Simulation summary

- In4GaP2Sb3 (R3m): PET-OMat-S (machine-learned potential) (remark: without LO-TO splitting) highest phonon wavenumber at q = 0 (without LO–TO splitting) 321 cm⁻¹
- VGa2 (P6_422): MACE-MPA-0 (machine-learned potential) (remark: doubtful: the cell is unstable against strain in DFT) bulk elastic modulus 123 GPa
- CuPt-ordered InGaAs2 (R3m), -1% biaxial strain in the (0001) plane: PBEsol mean atomic volume 25.1 Å³ per atom
- NbFeCo3Cu3 (P-4m2): PBEsol net magnetization 0.57 μB per atom
- Li2TaNbO6 (R-3), under 2 GPa pressure: HSE06@PBE calculated direct gap E_g,dir 4.875 eV
- ordered Mg0.25Zn0.75O (P3m1), +1% isotropic strain within the (0001) plane: PBEsol+D3 energy relative to the unstrained structure 1.364 meV atom⁻¹, avg. in-plane stress (+ = tension) 1.714 GPa
- TlSe-type TlInTe2: LDA m_h* (harmonic average over directions) 0.428 mₑ
- Pt3NiSi4 (Cmc2_1): SevenNet-0 (machine-learned potential) mean atomic volume 14.7 Å³ per atom
- ordered Hf0.5Ti0.5O2 (P-4m2), in the unit cell of HfZrO4: PBEsol frequency of the lowest Γ-point optical mode (negative values denote imaginary frequencies) -170.4 cm⁻¹
- rutile SnO2 (P42/mnm), +1% biaxial strain in the (001) plane: LDA strain component in the direction normal to (001) -0.694 %
- In2AlGaMg2O8 (Pm), +3% strain along [001], no Poisson relaxation: PBE (remark: doubtful) m_h* (harmonic average over directions) 2.646 mₑ
- CaCdIn10 (P6/mmm): LDA (remark: doubtful) density of states within about 0.4 eV of the Fermi energy 0.415 states/eV per atom
- monoclinic WP2, uniaxial strain ∥ [100]: -1.5%: PBEsol cell parameter a 8.335 angstrom, unit cell dimension b 3.155 angstrom, length of lattice vector c 7.463 angstrom, crystal density 9.498 g/cm^3, average nearest-neighbor distance ⟨d_NN⟩ 2.367 angstrom, shortest center-to-vertex distance in the P coordination polyhedron 2.171 angstrom; vs experimental value: WP2 (alpha, monoclinic OsGe2-type, C2/m): a = 8.49, b = 3.162, c = 7.456 Å (single crystal, single-crystal X-ray diffraction, on the paper's own axes); unstrained WP2 (α, C2/m): density = 9.3 g/cm³
- AuBS2 (Pmc21): PET-MAD-S 1.6 (machine-learned potential) (remark: doubtful: it includes the strain energy of another functional's geometry) E_form -0.11 eV atom⁻¹
- Sr2HfSnO6 (I4/m): PBEsol crystal density 7.064 g/cm^3, average nearest-neighbor distance ⟨d_NN⟩ 2.165 angstrom, cell parameter a 5.699 angstrom, length of lattice vector c 8.228 angstrom, mean Sn-site bond distance (CN = 6) 2.058 angstrom
- Sn3GeSi2N8 (Pm), +1.5% isotropic strain within the (100) plane: PBEsol mean atomic volume 13.7 Å³ per atom
- Mn2VMoO8 (C2/m): r2SCAN net magnetization 0.75 μB per atom
- Pd6GeSi5 (P4mm): SevenNet-l3i5 (machine-learned potential) E_form -0.43 eV atom⁻¹
- CoPd2Si6 (I4/mmm): PBEsol mean atomic volume 14.5 Å³ per atom
- GeMnO3 ilmenite: PBEsol (remark: not the ground state) mean atomic volume 10.4 Å³ per atom; vs experimental value: GeMnO3 (Pbca): volume = 12.20 Å³/atom (diffraction)
- Lu3Mn3Ga2Si (P-6), NM calculation: PBEsol mean atomic volume 16.6 Å³ per atom; vs experimental value: Lu3Mn3Ga2Si (P-62m): volume = 18.78 Å³/atom (diffraction)
- KTaO3 (R3m): PBEsol mean atomic volume 12.7 Å³ per atom; vs experimental value: KTaO3 (Pm-3m): volume = 12.69 Å³/atom (298 K, diffraction)
- MnO2 (P4_2nm): rSCAN m_h* (harmonic average over directions) 1.816 mₑ, maximum local spin moment 2.727 μB; vs experimental value: MnO2 (rutile, P42/mnm): ordered moment = 2.34 μB (for Mn, neutron scattering)
- HfTa3O8 (C2/m): PBEsol mean Ta-site bond distance (CN = 6) 2.041 angstrom
- TaVO5 (I4mm), under 12 GPa pressure: PBE cell parameter a 5.082 angstrom, length of lattice vector c 8.594 angstrom, crystal density 4.667 g/cm^3, average nearest-neighbor distance ⟨d_NN⟩ 1.763 angstrom, shortest center-to-vertex distance in the Ta coordination polyhedron 1.829 angstrom, first-shell Ta bond distance (max.) 1.898 angstrom
- ordered MoS0.25Te1.75 (P3m1): rev-vdW-DF2 cell parameter a 3.487 angstrom, length of lattice vector c 27.68 angstrom, crystal density 7.460 g/cm^3, average nearest-neighbor distance ⟨d_NN⟩ 2.682 angstrom
- V2IrNiSi2 (R3m): PET-OMat-S (machine-learned potential) E_form -0.22 eV atom⁻¹
- KCu4S3 (P4/mmm): PBE mean atomic volume 17.7 Å³ per atom
- SnSi2Ge3 (I-4m2): PBEsol E_form 0.06 eV atom⁻¹
- hexagonal ZnTe (P6_3mc): PBEsol (remark: doubtful) low-frequency dielectric constant 11.0; vs experimental value: ZnTe (cubic, F-43m): static permittivity = 10.4 (300 K)
- ordered Al0.75In0.25P (Amm2), Imm2-ordered: revTPSS (remark: doubtful: it includes the strain energy of another functional's geometry) energy relative to the P-43m ordering 6.674 meV atom⁻¹
- MnFe2PdNi8 (P4mm): PBE net magnetization 1.20 μB per atom